{"formula": "CsNaSn₂Br₆ (cesium sodium tin bromide)", "sg": "R3", "xc": "r2SCAN+rVV10", "volume [Å³/atom]": 36.5}
{"formula": "Zn4Al", "sg": "I4/m", "xc": "DFT (r2SCAN)", "volume [Å³/atom]": 14.8}
{"formula": "HgIn₂NpCl₆ (mercury indium neptunium chloride)", "sg": "R3", "xc": "r2SCAN+rVV10", "volume [Å³/atom]": 34.6}
{"formula": "Cu6FeGeSe8", "sg": "F-43m", "xc": "DFT (r2SCAN)", "volume [Å³/atom]": 20.9}
{"formula": "Dy₂Ru₃Ge₅ (dysprosium ruthenium germanide)", "sg": "Ibam", "xc": "DFT (r2SCAN)", "volume [Å³/atom]": 17.4, "experiment": "Dy2Ru3Ge5 (P4/mnc): volume = 17.01 Å³/atom (298 K, diffraction)"}
{"formula": "Ba2SmCu3O6", "sg": "P4/mmm", "xc": "r2SCAN+U", "volume [Å³/atom]": 14.9}
{"formula": "BaAg₂Pa₂S₇ (barium silver protactinium sulfide)", "sg": "I4/mmm", "xc": "r2SCAN+rVV10", "volume [Å³/atom]": 23.9}
{"formula": "Sc₄ZrRu intermetallic", "sg": "P4/mmm", "xc": "DFT (r2SCAN)", "volume [Å³/atom]": 22.1}
{"formula": "VFe14Si", "sg": "Cmmm", "xc": "DFT (r2SCAN)", "volume [Å³/atom]": 11.7}
{"formula": "Ra2Rh3O8", "sg": "P-1", "xc": "DFT (r2SCAN)", "volume [Å³/atom]": 15.3}
{"formula": "ZnGa₈Al₅ intermetallic", "sg": "I4̄", "xc": "DFT (r2SCAN)", "volume [Å³/atom]": 18.2}
{"formula": "CaIrGe2Si", "sg": "I4mm", "xc": "DFT (r2SCAN)", "volume [Å³/atom]": 18.7}
{"formula": "Cs1 Rb1 Se2 Sn1 Te1", "sg": "C2/m", "xc": "r2SCAN+rVV10", "volume [Å³/atom]": 40.6}
{"formula": "Cu1 Se1 Te2 Y4", "sg": "P2/m", "xc": "r2SCAN+rVV10", "volume [Å³/atom]": 26.3}
{"formula": "Sc₃AgGa intermetallic", "sg": "Cmcm", "xc": "DFT (r2SCAN)", "volume [Å³/atom]": 20.6}
{"formula": "Ca1 Fe1 O1 Se1", "sg": "Cmc2₁", "xc": "DFT (r2SCAN)", "volume [Å³/atom]": 18.8}
{"formula": "AgReF₆ (silver rhenium fluoride)", "sg": "R3̄", "xc": "DFT (r2SCAN)", "volume [Å³/atom]": 15.4}
{"formula": "K5BaI6", "sg": "C2/m", "xc": "r2SCAN+rVV10", "volume [Å³/atom]": 42.9}
{"formula": "MnCr₃O₈ (manganese chromium oxide)", "sg": "Cmc2₁", "xc": "r2SCAN+U", "volume [Å³/atom]": 10.4}
{"formula": "Tl₂SrNb₆Cl₁₈ (thallium strontium niobium chloride)", "sg": "R3̄", "xc": "DFT (r2SCAN)", "volume [Å³/atom]": 24.7}
{"formula": "Zr₄Pt₂In₅ intermetallic", "sg": "P2/m", "xc": "DFT (r2SCAN)", "volume [Å³/atom]": 21.4}
{"formula": "InIrSe3", "sg": "P3", "xc": "DFT (r2SCAN)", "volume [Å³/atom]": 23.9}
{"formula": "MnIr₃ intermetallic", "sg": "Pmmm", "xc": "DFT (r2SCAN)", "volume [Å³/atom]": 14.0}
{"formula": "RuPt₃ intermetallic", "sg": "P4/nmm", "xc": "DFT (r2SCAN)", "volume [Å³/atom]": 14.8}
{"formula": "Ca₂PdSi (calcium palladium silicide)", "sg": "Amm2", "xc": "DFT (r2SCAN)", "volume [Å³/atom]": 24.8}
{"formula": "CeCuPb intermetallic", "sg": "P6₃/mmc", "xc": "DFT (r2SCAN)", "volume [Å³/atom]": 25.2}
{"formula": "Ba₃Au₄Al₄ intermetallic", "sg": "Cmcm", "xc": "DFT (r2SCAN)", "volume [Å³/atom]": 25.5}
{"formula": "β-silver(I) iodide", "sg": "P6₃mc", "xc": "r2SCAN+rVV10", "volume [Å³/atom]": 34.6, "experiment": "volume = 34.03 Å³/atom (diffraction)"}
{"formula": "PrAu₂Al₂ intermetallic", "sg": "P4/nmm", "xc": "DFT (r2SCAN)", "volume [Å³/atom]": 20.4}
{"formula": "Ti₃Cu₂In₃ intermetallic", "sg": "P6̄2m", "xc": "DFT (r2SCAN)", "volume [Å³/atom]": 17.2}
{"formula": "C₁₄H₁₆N₂OPd", "sg": "P1̄", "xc": "r2SCAN+rVV10", "volume [Å³/atom]": 9.1}
{"formula": "K3 Pu1 Sb2 Se6", "sg": "C2/m", "xc": "r2SCAN+rVV10", "volume [Å³/atom]": 29.3}